First-principles data

According to MACE-MPA-0 (machine-learned potential), YbGaO$_{3}$ (Pnma, No. 62) has a volume of 11.3 Å³/atom.
According to Stillinger-Weber (force field), Hg3Zn5S6Te2 (P3m1) (+1% uniaxial strain along [0001]) has a volume of 24.0 Å³/atom.
At the GLLB-SC level, YTaO$_{4}$ (P$\bar{4}$m2, No. 115) (at 5 gigapascals) shows a calculated band gap of 4.65 eV. When YTaO4 (phase not stated) at ambient pressure is measured, the optical gap is 5.0 eV (luminescence excitation spectrum).
At the r2SCAN level, PdIr$_{2}$Si$_{2}$ (P$\bar{3}$m1, No. 164) shows a lowest optical phonon at the zone centre (negative if imaginary) of 112.5 cm⁻¹.
According to HSE06, Nb$_{3}$Ru$_{4}$Al (R$\bar{3}$m, No. 166) has a calculated band gap of 0.00 eV.
According to HSE06, SnGe$_{4}$S$_{5}$ (Immm, No. 71) (same cell size and shape as SnGe$_{4}$Se$_{5}$) has a calculated smallest direct gap of 0.440 eV.
According to PBEsol, ReSTe (F$\bar{4}$3m, No. 216) (+2% isotropic strain within the (111) plane) has a volume of 21.6 Å³/atom. In the lab, unstrained ReSTe (F-43m) shows a volume of 21.19 Å³/atom (diffraction).
At the PBEsol level, AgCuAu$_{3}$Sn$_{3}$ (P3m1, No. 156) (-3% isotropic strain within the (10$\bar{1}$0) plane) shows a volume of 20.5 Å³/atom.
At the rSCAN level, tetragonal PtS (remark: doubtful) shows a hole mass (harmonic mean over directions) of 0.442 m_e.
According to SOGGA11, GeMoSe$_{3}$Te (Pm, No. 6) (remark: doubtful: it includes the strain energy of another functional's geometry) has a formation energy of -0.08 eV/atom.
According to PBEsol, Zn$_{2}$VSe$_{4}$ (I$\bar{4}$, No. 82) (+1.2% isotropic strain within the (001) plane) has a magnetic moment of 0.14 μB/atom.
At the N12 level, Al5NAs2Sb2 (R3m) shows a formation energy of -0.02 eV/atom.
At the r2SCAN level, MoW$_{6}$Al (R$\bar{3}$m, No. 166) shows a bulk modulus of 283 GPa.
At the HSE06 level, HgIn$_{2}$O$_{4}$ (Fd$\bar{3}$m, No. 227) shows a density of 8.218 g/cm³, a mean distance to the nearest neighbour of 2.196 Å, a lattice constant a of 9.279 Å and a mean distance from the Hg site to its 4 nearest neighbours of 2.256 Å.
According to DD-r2SCANH+SOC, CsRbK$_{2}$Pt$_{2}$Te$_{4}$ (C2, No. 5) has a calculated band gap of 1.93 eV.
According to PBEsol, Rb$_{2}$KAs (P6$_{3}$/mmc, No. 194) has a volume of 39.7 Å³/atom.
At the rev-vdW-DF2 level, HfTiVSe$_{6}$ (Cm, No. 8) shows a density of states within about 0.2 eV of the Fermi level of 0.534 states/eV per atom, a spin polarisation near the Fermi level of 65.05 % and a largest spin moment on one atom of 1.101 μB.
According to PBEsol, Ta$_{11}$Cr (Cmmm, No. 65) ((100) in-plane biaxial strain of +1.6%, no out-of-plane cell relaxation) has a density of states within about 0.4 eV of the Fermi level of 1.285 states/eV per atom, an energy relative to the unstrained cell of 12.27 meV/atom and a mean in-plane stress, positive in tension of 7.033 GPa.
According to PBEsol, L12 PtNi3 (Pm-3m) (+2% biaxial strain in the (111) plane) has a density of states within about 0.2 eV of the Fermi level of 1.657 states/eV per atom, a mean Fermi velocity of 2.447 10⁵ m/s, a spin polarisation near the Fermi level of -64.17 %, a largest spin moment on one atom of 0.700 μB, a magnetocrystalline anisotropy (positive for an easy axis) of 0.140 meV/atom and a magnetocrystalline anisotropy per volume (positive for an easy axis) of 1.874 MJ/m³.
According to PBEsol, Mg$_{2}$GdLi (I4/mmm, No. 139) has a density of states within about 0.4 eV of the Fermi level of 1.357 states/eV per atom, a largest spin moment on one atom of 6.975 μB, a shear modulus (Hill average) of 11.08 GPa, a Young's modulus (Hill average) of 29.67 GPa, a highest zone-centre vibration of the computed cell of 274.1 cm⁻¹ and a Poisson's ratio (Hill average) of 0.340.
At the HSE12s level, V$_{2}$CrMn$_{3}$ (R$\bar{3}$m, No. 166) shows a calculated band gap of 0.00 eV.
At the HSE06 level, SrMg2Hg2 (I4/mmm) (remark: without LO-TO splitting) shows a highest zone-center phonon of 231 cm-1.
According to SevenNet-0 (machine-learned potential), KMgBiCl$_{6}$ (P312, No. 149) (at 3 gigapascals) has a volume of 27.3 Å³/atom.
At the HSE06 level, PdPt$_{3}$Si$_{4}$ (P$\bar{1}$, No. 2) (uniaxial strain ∥ [100]: -3%) shows a volume of 14.7 Å³/atom.